| Crystal | Space group | Case | Theory | Remark | Result | lab value |
|---|---|---|---|---|---|---|
| Nb3IrPt2 | P4/mmm, tetragonal | (101) surface plane, 10.9 Å film | HSE06 | - | computed band gap 0.0 eV | - |
| zinc telluride (ZnTe) | Pmmn, orthorhombic | (001) surface plane, 8.6 Å film | BEEF-vdW | doubtful: it includes the strain energy of another functional's geometry | surface energy 0.7 J/m² | ZnTe (F-43m): surface energy = 0.56 J/m² ((110) face, fracture energy, fracture experiments) |
| ScMoC2 | P63/mmc | (11-20) surface, 6.2 Å film | r2SCAN+rVV10 | - | density of states within about 0.2 eV of the Fermi level 0.538 states/eV per atom | - |
| stannite-type Cu2CdSnTe4 | - | - | r2SCAN | - | lattice constant a 6.259 Å; lattice constant c 12.36 Å | a = 6.2 Å |
| ZrAu3 | Pmmn | (100) surface, 7.2 Å film | mBEEF | doubtful: it includes the strain energy of another functional's geometry | surface energy 1.3 J/m² | - |
| YUO4 | I41/amd | neutral Li interstitial, 24-atom cell | PBEsol | doubtful | density of states within about 0.4 eV of the Fermi level 0.769 states/eV per atom; spin polarisation near the Fermi level 89.17 % | - |
| Ni2AuSn4 | R-3m | Ag substituting for Ni, 1 in 8 | HSE06 | - | density of states within about 0.4 eV of the Fermi level 0.317 states/eV per atom | - |
| Rh4PdAl5 | P4/mmm, tetragonal | (110) surface plane, 4.2 Å film | HSE06 | doubtful: it includes the strain energy of another functional's geometry | surface energy 2.0 J/m² | - |
| NaScP2S6 | Fdd2, orthorhombic | point defect Mg_Sc, 1 in 4 | optPBE-vdW | - | computed widest gap near the Fermi level 2.574 eV; computed gap between filled and empty levels 0.000 eV | - |
| HfTi3Ni2Si4 | Amm2, orthorhombic | - | r2SCAN | - | transverse speed of sound in a polycrystal 4.094 km/s; elastic Debye temperature 558.1 K | - |
| NaLi4NBr2 | R-3m, rhombohedral | point defect V_Na×, 32-atom cell | HSE06 | - | computed widest gap near the Fermi level 3.060 eV; computed gap between filled and empty levels 0.000 eV | - |
| YBi3C6N12 | R3, rhombohedral | - | PBEsol | - | energy of mixing from Y2C3N6 and Bi2C3N6 in the R-3c structure -0.748 meV/atom | - |